Computed values

compound  symmetry  case  observed  theory  remark  result
In2MnTeO8  Cmmm  -  -  r2SCAN  -  highest spin moment of any atom 2.640 μB
NiZrGeAs  #129  point defect Co(Ni), 1 in 8  -  r2SCAN+rVV10  -  DOS near EF (about ±0.4 eV) 0.454 states/eV per atom; spin polarisation near the Fermi level -22.05 %; net spin magnetic moment per cell 3.697 μB; highest spin moment of any atom 1.470 μB
Zn4S2SeTe  #25  point defect Va(Se)⁰, 32-atom cell  -  MN15  -  theoretical largest Eg near the Fermi energy 3.291 eV; theoretical energy gap between occupied and unoccupied states 3.291 eV
Ga2Al4N5As  #8  point defect S(N) (site 2 of 5), 1 in 10  -  HSEsol  -  DOS near EF (about ±0.4 eV) 0.107 states/eV per atom
barium rhenium fluoride (BaReF6)  #166  (11-20) surface, 3.7 Å film  -  HSE06  -  net magnetization 0.38 Bohr magnetons per atom
Mg-Sc-Ag compound Mg2Sc3Ag  #123  point defect Va(Mg)⁰, 24-atom cell, from the pure elements  -  OFR2  doubtful: it includes the strain energy of another functional's geometry  energy of formation 1.89 eV
Ta2Mo2S3Se5  P3m1  neutral Se vacancy (site 1 of 5), 48-atom cell  -  rVV10  -  DOS near EF (about ±0.4 eV) 0.457 states/eV per atom
Au4In3Sb  Pmm2  -  -  r2SCAN+SOC  -  DOS near EF (about ±0.4 eV) 0.337 states/eV per atom
magnesium silver indium selenide (MgAgInSe3)  #8  -  -  HSE12s  -  theoretical Eg 1.32 eV
alpha-magnesium chloride  #166  -  band gap = 9.2 eV  rSCAN  -  theoretical direct band gap 6.452 eV
Ca-Au-Zn-Sn compound Ca2Au3Zn4Sn  #115  point defect Va(Ca)⁰, 30-atom cell, from the pure elements  -  HSE06  doubtful: it includes the strain energy of another functional's geometry  energy of formation 2.89 eV
tetragonal STO  #140  point defect As(Ti), 1 in 8  -  r2SCAN+rVV10  doubtful: the moment doesn't fit the electron count, so bands are partly filled on this k-mesh  net spin magnetic moment per cell 0.630 μB; highest spin moment of any atom 0.129 μB
Y-Pd-Cu compound Y6PdCu5  #65  (0 1 0) surface, 21.8 Å film  -  r2SCAN+SOC  doubtful: it includes the strain energy of another functional's geometry  surface energy 1.17 J m-2
CoSn4  I41/acd  (001) surface, 17.3 Å film  -  BEEF-vdW  doubtful: it includes the strain energy of another functional's geometry  surface energy 0.52 J m-2
ordered Hf0.5Zr2.5In4  #65  -  -  PBEsol  -  volume 23.0 Å3/atom
barium silver arsenide (Ba8AgAs5)  #82  point defect Ge(As) (site 1 of 2), 20% Ge  -  r2SCAN  -  unit-cell edge length a 10.06 Å; unit-cell parameter c 10.09 Å; average distance from the dopant site to its 8 nearest neighbors 3.475 Å; change in average atomic volume 0.882 %
W-Pt compound WPt4  #12  point defect Zn(Pt), 1 in 24  -  r2SCAN  -  substitutional energy -0.67 eV
cubic cadmium sulphide  #216  -  band gap = 2.4 eV (zincblende, 300 K, direct)  PBEsol  -  theoretical largest Eg near the Fermi energy 1.002 eV; theoretical energy gap between occupied and unoccupied states 1.002 eV
Ag2Cu3Al8  Cmmm  neutral Al vacancy (10-fold site), 26-atom cell, from the pure elements  -  rMS-RPBEl  doubtful: it includes the strain energy of another functional's geometry  energy of formation 1.29 eV
U2PN2 (11-20)  #164  7.5 Å film  -  PET-OMat-S (machine-learned potential)  -  surface energy 1.47 J m-2
Pd-Au-Cu-Sn compound Pd2AuCuSn4  #164  (11-20) surface, 10.3 Å film  -  LDA  doubtful: it includes the strain energy of another functional's geometry  surface energy 1.22 J m-2
Sb4Te3  R-3m  Nb substituting for Sb (6-fold site), 1 in 28  -  CAM-B3LYP  -  highest spin moment of any atom 2.076 μB
manganese phosphide (Mn3P)  #82  -  volume = 12.13 Å³/atom (diffraction)  PBEsol  -  volume 10.5 Å3/atom
MgZrRhIn  F-43m  (110) surface, 9.3 Å film  -  r2SCAN+SOC  -  WF 3.78 eV
Sc2ZrNi4Si4  Immm  Ga substituting for Si (6-fold site), 1 in 16  -  PBEsol  -  substitutional energy 1.07 eV
TaCo2Ni  I-4m2  -  -  PBEsol+SOC  -  net magnetization 0.38 Bohr magnetons per atom
CaScAu4  -  (110) film, about 10 Å thick  -  vdW-DF  -  DOS near EF (about ±0.2 eV) 0.575 states/eV per atom
Mg-Sc-Ir-Ga compound MgScIr4Ga2  #123  -  -  HSE06  -  bulk modulus 214 GPa
Sr-Au-Zn compound SrAu5Zn  #119  -  -  HSE06  -  DOS near EF (about ±0.2 eV) 0.326 states/eV per atom
inverse Heusler Mn2CoAl  #216  -  saturation moment per atom = 0.4875 μB (polycrystal, 5 K, SQUID)  SOGGA  doubtful  net magnetization 0.50 Bohr magnetons per atom
RuRh5Al6  Immm  -  -  optB88-vdW  -  DOS near EF (about ±0.4 eV) 0.180 states/eV per atom
Pd-Cu compound PdCu3  #194  (0001) surface, 8.4 Å film  -  MEAM (force field)  -  surface energy 1.31 J m-2